Simulation summary

At the r²SCAN level, YNiSi in P-6m2, No. 187 (remark: doubtful: it relaxed to a cell whose proportions differ from the given one's by over 8%; without LO-TO splitting) shows a maximum zone-center phonon frequency (no LO-TO splitting) of 368 cm-1. At the DD-r2SCANH level, rock-salt SrS in Fm-3m, No. 225 shows a computed VBM–CBM gap of 4.2 eV. Measurements on SrS (Fm-3m) find a band gap of 4.32 eV (an indirect gap, at an unstated temperature).